Simulation summary

GGA-PBE run on MnGe4Se2Te3 (I4mm) finished: average volume per atom = 25.1 Å³/atom
PET-MAD-S 1.6 (machine-learned potential) run on Li3Ag (Fm-3m) finished: G_Hill = 8.48 GPa, E_VRH = 22.90 GPa, second-order elastic constant C11 = 27.83 GPa, second-order elastic constant C12 = 24.36 GPa, second-order elastic constant C44 = 20.70 GPa, νH = 0.350
GGA-PBE run on cristobalite-like boron phosphate, -3% equibiaxial strain in (001) finished: unit-cell parameter a = 4.306 Å, c lattice constant = 6.824 Å, D_calc = 2.776 g/cc, average nearest-neighbour interatomic distance = 1.483 Å, shortest O nearest-neighbour distance = 1.471 Å, longest O bond length in the first coordination shell = 1.542 Å [experimental value: unstrained BPO4 (I-4): density = 2.81 g/cm³; unstrained BPO4 (low-cristobalite type, I-4): a = 4.345, c = 6.641 Å (298 K, powder XRD)]
PET-OMAD-S (machine-learned potential) run on Be4TeO7 (F-43m) finished: average volume per atom = 9.4 Å³/atom [experimental value: volume = 9.06 Å³/atom (diffraction)]
r²SCAN run on SnSi2GeO8 (P1) finished: average volume per atom = 15.2 Å³/atom
GLLB-SC run on antifluorite magnesium germanide (Fm-3m), at 2 GPa finished: electron effective mass m* = 0.24 m_e [experimental value: Mg2Ge (Fm-3m) at ambient pressure: electron mass = 0.18 m_e]
GGA-PBE run on Li2BiSbO6 (R3) finished: theoretical lowest direct bandgap = 1.993 eV
DFT-LDA run on w-boron nitride finished: formation energy per atom = -1.58 eV atom⁻¹ [experimental value: formation enthalpy = -262 kJ/mol (w-BN (wurtzitic), 298 K, derived from measured w-BN to h-BN transformation enthalpy, differential scanning calorimetry)]
HSE06@PBE run on Bi4S3Te3 (Cm) finished: theoretical VBM–CBM gap = 0.72 eV [experimental value: Bi2Te1.5S1.5 (alloy, R-3m): band gap = 0.2 eV (ARPES at 10-80 K)]
GGA-PBEsol run on Mg3CdHgSSe4 (Pm), -1.2% equibiaxial strain in (001) finished: electron effective mass m* = 0.11 m_e
SCAN run on InAl5N6 (P3m1), at 15 GPa finished: average volume per atom = 10.4 Å³/atom
DFT-LDA run on SrCo2P2 (I4/mmm), ε = +1.6% along [001], all other strain components zero finished: density of states within about 0.2 eV of the Fermi energy = 0.932 states/eV per atom, largest atomic spin magnetic moment = 0.003 μ_B
GGA-PBE run on KLaZr2O6 (Pmm2) finished: formation energy per atom = -3.18 eV atom⁻¹
r²SCAN run on KFeSiO4 (Pna21) finished: magnetic moment = 0.00 μB per atom
PET-OMAD-S (machine-learned potential) run on HfSi2N4 (Cc), ε = -3.6% along [100], all other strain components zero finished: elastic strain energy = 14.49 meV per atom, uniaxial stress (tension positive) = -12.34 GPa
PET-OMat-S (machine-learned potential) run on CoIr2Si6 (Immm) finished: bulk elastic modulus = 162 GPa